Benchmark for Cs2NaYI6 (P21/c)

Band gap: calculated: r2SCAN 3.75 eV; HSE06 4.37 eV | lab: 3.65 eV (optical gap, powder, diffuse reflectance)